DFT results

Crystal & Case & experiment & Functional & Remark & Highest zone-center phonon frequency [cm⁻¹] \\
\hline
10H-ZnS & (0001) plane strained biaxially by -2.4% & unstrained ZnS (F-43m): highest zone-centre phonon = 277 cm⁻¹ (Raman scattering at room temperature) & r2SCAN+D3(BJ)-ATM & without LO-TO splitting & 359 \\